Simulation summary

According to HSE06, tetragonal Ba<sub>6</sub>CaAu (I4/mmm) has a computed energy band gap of 0.00 eV.
According to rVV10, tetragonal MgSn<sub>3</sub>O<sub>4</sub> (I4mm) (on the lattice of CdSn3O4) has a computed direct gap E<sub>g</sub>,dir of 1.968 eV.
At the evGW0@r2SCAN level, CdZn5Se2Te4 (P3m1) shows a computed direct gap E<sub>g</sub>,dir of 1.513 eV.
According to HSE12s, tetragonal InGa<sub>2</sub> (I4/mmm) (+1% biaxial strain in the (001) plane) has a computed energy band gap of 0.00 eV.
According to r2SCAN+D3(BJ), triclinic C<sub>18</sub>H<sub>16</sub>N<sub>2</sub>O<sub>4</sub> (P-1) (-2% biaxial strain in the (100) plane) (remark: doubtful) has a directionally averaged hole effective mass (harmonic mean) of 4.297 mₑ.
According to PBEsol+SOC, monoclinic NpSi<sub>2</sub> (C2/c) has an electronic DOS in a window of about ±0.4 eV centered on the Fermi energy of 1.601 states/eV per atom, a maximum local spin moment of 2.945 μB and a largest single-atom μ<sub>orb</sub> (magnitude) of 2.647 μB.
According to rev-vdW-DF2, orthorhombic PbCO<sub>3</sub> (Pmmn) has a CBM effective mass of 1.65 mₑ.
At the HSE06 level, cubic Ca<sub>6</sub>In<sub>2</sub>O (Fm-3m) (+2% biaxial strain in the (110) plane) shows a computed energy band gap of 0.00 eV.
At the OFR2 level, orthorhombic PbSiGe<sub>2</sub> (Amm2) (+1.6% uniaxial strain along [100]) shows an electronic DOS in a window of about ±0.2 eV centered on the Fermi energy of 0.067 states/eV per atom.
At the rVV10 level, rhombohedral AuGaSeTe (R3m) shows a ΔH<sub>f</sub> of -0.05 eV per atom.
At the PET-MAD-S 1.6 (machine-learned potential) level, Li3BiS4 (I4/mmm) shows a volume of 18.9 Å3/atom.
According to EAM (force field), monoclinic Fe<sub>3</sub>Pt<sub>2</sub>Ni (C2/m) (at 9 GPa) has a volume of 11.5 Å3/atom.
At the PBEsol level, trigonal GaAlP<sub>2</sub> (P3m1) (-2% biaxial strain in the (0001) plane) shows a volume of 19.7 Å3/atom.
According to HSE06, Pb2HgS2Cl2 (C2/m) (+1% biaxial strain in the (001) plane) has a volume of 32.4 Å3/atom.
According to PBEsol, tetragonal CoPd<sub>4</sub> (I4/mmm) (spins parallel) has an electronic DOS in a window of about ±0.4 eV centered on the Fermi energy of 1.320 states/eV per atom, a spin polarisation near the Fermi level of -32.40 % and a maximum local spin moment of 2.027 μB.
According to PET-MAD-S 1.6 (machine-learned potential), orthorhombic Li<sub>2</sub>CuTaSe<sub>2</sub>S<sub>2</sub> (Fmm2) has a volume of 22.0 Å3/atom.
According to BEEF-vdW, CdZn4Se4Te (R3m) (+1% biaxial strain in the (0001) plane) has an energy difference ΔE with respect to the unstrained lattice of 1.184 meV atom⁻¹ and a mean in-plane stress σ<sub>∥</sub> (positive = tensile) of 0.870 GPa.
According to rVV10, C14H14N4O6 (P-1) (-1.5% uniaxial strain along [100]) has an energy difference ΔE with respect to the unstrained lattice of 0.138 meV atom⁻¹ and an axial stress under uniaxial loading (tensile positive) of -0.148 GPa.
According to PBEsol, cubic Cu<sub>3</sub>N (Pm-3m) (-0.8% biaxial strain in the (110) plane) has an energy difference ΔE with respect to the unstrained lattice of 0.985 meV atom⁻¹ and a mean in-plane stress σ<sub>∥</sub> (positive = tensile) of -1.492 GPa.
At the SevenNet-l3i5 (machine-learned potential) level, cubic Fe<sub>2</sub>Al<sub>3</sub>Si (Fd-3m) shows a ΔH<sub>f</sub> of -0.45 eV per atom.
At the HSE06 level, tetragonal Na<sub>2</sub>SnBrI<sub>3</sub> (I4mm) (at 1.5 GPa) shows a computed direct gap E<sub>g</sub>,dir of 0.971 eV and a directionally averaged hole effective mass (harmonic mean) of 0.095 mₑ.
At the r2SCAN+rVV10 level, triclinic C<sub>4</sub>H<sub>6</sub>O<sub>2</sub>S<sub>2</sub> (P-1) (at 1.5 GPa) shows a volume of 9.5 Å3/atom. In experiments on C4H6O2S2 (P-1) at ambient pressure, the volume is 10.92 Å³/atom (153 K, diffraction).
According to r2SCAN+D3(BJ)-ATM, triclinic C<sub>4</sub>H<sub>12</sub>F<sub>4</sub>O<sub>2</sub>Se<sub>2</sub>Sn<sub>2</sub> (P-1) (at 1.5 GPa) has a directionally averaged hole effective mass (harmonic mean) of 1.975 mₑ.
According to rVV10, C10H2Cl2O2S2 (P21/c) (at 6 GPa) (remark: without LO-TO splitting) has a highest optical phonon frequency at Γ of 3231 1/cm.
At the PET-MAD-S 1.6 (machine-learned potential) level, rhombohedral In<sub>4</sub>BAs<sub>4</sub>Sb (R3m) shows a ΔH<sub>f</sub> of -0.05 eV per atom.
According to PBEsol, tetragonal Rb<sub>2</sub>CoF<sub>4</sub> (I4/mmm) (+2% uniaxial strain along [110]) has a net magnetization of 0.43 Bohr magnetons per atom.
According to PBEsol+DMFT, orthorhombic Rh<sub>6</sub>PdPt (Cmmm) has a largest screened d-shell local moment in the paramagnetic phase of 0.183 μB, an instantaneous d-shell moment (maximum over sites) of 1.322 μB and a quasiparticle mass enhancement factor m*/m<sub>b</sub> of 1.230.
At the PBEsol+DMFT level, Nb2Mn3Al (Cmmm) shows a computed energy band gap of 0.00 eV.
At the evGW@r2SCAN level, monoclinic C<sub>8</sub>H<sub>10</sub>N<sub>2</sub> (P2<sub>1</sub>/c) (at 2 GPa) shows a computed direct gap E<sub>g</sub>,dir of 10.08 eV.
At the PET-MAD-S 1.6 (machine-learned potential) level, tetragonal Mg<sub>3</sub>Y<sub>4</sub>Ag (P4/mmm) shows a lowest zone-centre optic mode frequency (negative when imaginary) of 59.39 1/cm.
At the PBEsol level, monoclinic HfZrO<sub>4</sub> (Pm) (remark: doubtful) shows a CBM effective mass of 1.19 mₑ.
According to PBEsol, orthorhombic SrIrPd (Imma) has a volume of 19.0 Å3/atom.